{"compound": "MoRuAl", "space_group": "I4mm", "system": "(110) surface, 8.3 Å film", "method": "r2SCAN+SOC", "electronic density of states near the Fermi level (within about 0.2 eV) [states/eV per atom]": 0.563}
{"compound": "RuNi2Cu", "space_group": "P-6m2", "system": "(11-20) surface, 5.1 Å film", "method": "DFT-r2SCAN", "theoretical band gap E_g [eV]": 0.0}
{"compound": "orthorhombic perovskite ScAlO3", "system": "Co substitutional on Sc, 1 in 8", "method": "DFT-HSE06", "theoretical energy gap between occupied and unoccupied states [eV]": 2.780, "total magnetic moment per cell [μB]": 4, "largest on-site spin moment [μB]": 3.090}
{"compound": "LiBH4 phase III", "system": "neutral Cu at an interstitial site, 48-atom cell", "method": "DD-PBE0", "theoretical energy gap between occupied and unoccupied states [eV]": 2.451, "largest on-site spin moment [μB]": 0.033}
{"compound": "Ga2B4As3Sb3", "space_group": "P3m1", "system": "neutral Sb vacancy defect (site 3 of 3), 36-atom cell", "method": "DFT-HSE06", "theoretical energy gap between occupied and unoccupied states [eV]": 0.000, "largest on-site spin moment [μB]": 0.061}
{"compound": "Zr5RuSb3", "space_group": "P63/mcm", "system": "neutral Ru-on-Zr antisite (7-fold site), 36-atom cell", "method": "DFT-r2SCAN", "mean outward displacement of first-shell atoms from the defect site [Å]": -0.224, "largest atomic shift in the host crystal [Å]": 0.683}
{"compound": "MoIr3O8", "space_group": "R-3", "system": "F substitutional on O (next to 3 Ir), 1 in 16", "method": "DFT (LDA)", "ΔE_sub [eV]": 0.7}
{"compound": "CoNiGe", "space_group": "P-62m", "system": "(10-10) surface, 22.8 Å film", "method": "r2SCAN+rVV10", "electronic density of states near the Fermi level (within about 0.2 eV) [states/eV per atom]": 0.669, "spin polarization near the Fermi level [%]": -43.49, "largest on-site spin moment [μB]": 1.700}
{"compound": "ScRhAs", "space_group": "Pnma", "system": "(001) slab, 15.0 Å film", "method": "SG4", "E_vac − E_F [eV]": 3.3}
{"compound": "Y2AuSi2", "system": "(100) slab, about 10 Å thick (on the ordered crystal's own axes), with La for the outermost Y", "method": "DFT (LDA)", "electronic density of states near the Fermi level (within about 0.2 eV) [states/eV per atom]": 0.599}
{"compound": "NiCuS4", "system": "P substitutional on S (site 2 of 2) in a sheet, 1 in 24", "method": "DFT-HSE06", "electronic density of states near the Fermi level (within about 0.4 eV) [states/eV per atom]": 0.265}
{"compound": "Hf3C2N", "space_group": "P-3m1", "system": "neutral N-on-C antisite, 54-atom cell, from the pure elements", "method": "DFT-r2SCAN", "defect formation enthalpy ΔH_f [eV]": -1.6}
{"compound": "MnFe4Al3", "space_group": "P4/mmm", "system": "(110) slab, 7.9 Å film", "method": "DFT-HSE06", "theoretical band gap E_g [eV]": 0.0}
{"compound": "Y2ZnAl", "space_group": "Amm2", "system": "Sn substitutional on Zn, 1 in 6", "method": "DFT-r2SCAN", "electronic density of states near the Fermi level (within about 0.4 eV) [states/eV per atom]": 0.864}
{"compound": "Zr3NbN4", "space_group": "R-3m", "method": "SG4", "electronic density of states near the Fermi level (within about 0.4 eV) [states/eV per atom]": 0.363}
{"compound": "double perovskite Ba2ScSbO6", "system": "Sn substitutional on Sb, 1 in 4", "method": "HLE16", "theoretical largest energy gap near the Fermi level [eV]": 3.031, "theoretical energy gap between occupied and unoccupied states [eV]": 0.000, "experiment": "undoped Ba2ScSbO6 (Fm-3m): band gap 4.2 eV (powder, diffuse reflectance)"}